Calculated properties

CoPS (space group Pca21, #29) by PET-OMat-S (machine-learned potential) → bulk modulus 151 GPa
SnTi3 (space group Pm-3m, #221), +1.6% biaxial strain in (001), no Poisson relaxation by LDA → mean Fermi velocity 1.904 10⁵ m/s, energy relative to the unstrained cell 5.645 meV/atom, mean in-plane stress, positive in tension 3.999 GPa
Ag3VSe4 (space group P-43m) by PBEsol+DMFT → largest lasting moment of a d shell in the paramagnet 0.049 μB, largest instantaneous moment of a d shell 1.776 μB
TaHf2VSi4 (space group Pmmm, #47) by PBEsol → formation energy -0.39 eV/atom
Ti3B2O (space group C2/c, #15) by r2SCAN-L → density of states within about 0.4 eV of the Fermi level 0.266 states/eV per atom
Si (space group I4/mmm, #139) by HSE06 → theoretical band gap 0.00 eV; vs observed: Si (diamond, Fd-3m): band gap 1.14 eV (298 K)
wolframite-type MoNiO4 (space group P2/c, #13) by HSE06 → shortest distance from Ni to its first shell of neighbours 2.043 Å, longest distance from Ni to its first shell of neighbours 2.109 Å
Nb2ReS3Se3 (space group Cm) by rev-vdW-DF2 (remark: doubtful: it includes the strain energy of another functional's geometry) → formation energy -0.91 eV/atom
NbLu3O7 (space group Pnma, #62), cell parameters taken from La3NbO7 by r2SCAN (remark: without LO-TO splitting) → highest zone-center phonon frequency 855 cm-1
Mn2Cd2SSe3 (space group P1, #1), uniaxial strain ε = +2.4% along [001] by PBEsol → largest spin moment on one atom 4.138 μB, energy relative to the unstrained cell 1.832 meV/atom, uniaxial stress, positive in tension 1.022 GPa
PbHf3O (space group Cmcm, #63), -3% biaxial strain in (010), no Poisson relaxation by PBEsol (remark: doubtful) → energy relative to the unstrained cell 32.66 meV/atom
CaB2Se4 (space group I4/m, #87) by HSE06 → density 4.035 g/cm³, mean distance to the nearest neighbour 2.192 Å, lattice constant a 7.522 Å, lattice constant c 5.493 Å, mean distance from the Se site to its 2 nearest neighbours 2.063 Å
corundum-type Ta2Mg4O9 by MACE-MPA-0 (machine-learned potential) → volume 11.2 Å³/atom; vs observed: volume 10.82 Å³/atom (diffraction)
Ca2TiSnPN3 (space group Pm), +1.2% biaxial strain in the (001) plane by PBEsol → energy relative to the unstrained cell 2.371 meV/atom, mean in-plane stress, positive in tension 2.280 GPa
Zn2HgMg2S5 (space group I-4m2, #119), cell parameters taken from Mg2HgZn2Se5 by HSEsol → theoretical smallest direct gap 1.949 eV
Mn4Cu3Al (space group Immm), at 3 GPa by r2SCAN → density of states within about 0.2 eV of the Fermi level 0.706 states/eV per atom
C6H6Se4 (space group P21, #4), under 0.5 GPa by rVV10 → theoretical band gap 0.63 eV
HfZrTa4Mo2C6 (space group Pm), +1.5% biaxial strain in the (010) plane by HSE12s → theoretical band gap 0.00 eV
C5H4Br2OS2 (space group C2/c, #15), under 4 GPa by r2SCAN+D3(BJ) → volume 12.4 Å³/atom; vs observed: C5H4Br2OS2 (C2/c) at ambient pressure: volume 15.00 Å³/atom (100 K, diffraction)
C2H6Cd (space group P21/c, #14) by r2SCAN+D3(BJ) → volume 10.1 Å³/atom
Fe2K6O5 (space group Cm, #8) by PBEsol+U → net magnetic moment 0.00 μB/atom
TiMn (space group P4/nmm) by PBEsol → density 6.437 g/cm³, mean distance to the nearest neighbour 2.472 Å, lattice constant a 2.737 Å, lattice constant c 7.080 Å, mean distance from the Ti site to its 14 nearest neighbours 2.876 Å
COTe (space group R3m, #160), uniaxial strain ε = +1% along [11-20] by rVV10 → volume 26.4 Å³/atom
MoTiS2Te2 (space group P-6m2, #187), cell parameters taken from HfMoS2Te2 by rev-vdW-DF2 → density of states within about 0.2 eV of the Fermi level 0.692 states/eV per atom, spin polarisation near the Fermi level 27.92 %, largest spin moment on one atom 0.166 μB, Poisson's ratio (Hill average) 0.235
SnU (space group R-3m, #166), uniaxial strain ε = +1.6% along [0001] by LDA → net magnetic moment 0.87 μB/atom
TiZr3Sb2As2 (space group P-6m2, #187) by r2SCAN → theoretical band gap 0.00 eV
AlWTiC (space group P-6m2, #187), uniaxial strain ε = +0.5% along [1-100] by r2SCAN → lattice constant a 3.020 Å, lattice constant c 13.62 Å, density 8.382 g/cm³, mean distance to the nearest neighbour 2.280 Å, shortest distance from W to its first shell of neighbours 2.126 Å, longest distance from W to its first shell of neighbours 2.130 Å
SnCdPb2Te4 (space group R-3m, #166) by BEEF-vdW → formation energy -0.36 eV/atom
Ta3Nb2WC6 (space group P3m1) by PET-OMat-S (machine-learned potential) (remark: without LO-TO splitting) → highest zone-center phonon frequency 663 cm-1
GaCrB2O6 (space group R-3, #148) by PBEsol → lowest optical phonon at the zone centre (negative if imaginary) 237.6 cm⁻¹
Fe3Se4 (space group C2/m, #12) by PBEsol → lattice constant a 11.78 Å, lattice constant b 3.432 Å, lattice constant c 5.920 Å, density 7.527 g/cm³, mean distance to the nearest neighbour 2.345 Å, β of the conventional cell 117.0 °; vs observed: b = 3.54 Å (diffraction, on the paper's own axes), density 6.52 g/cm³ (monoclinic, pseudo NiAs type, powder, 293 K, X-ray density from cell, neutron diffraction)
Al4CuNiCo2 (space group Amm2, #38) by PBEsol → volume 11.8 Å³/atom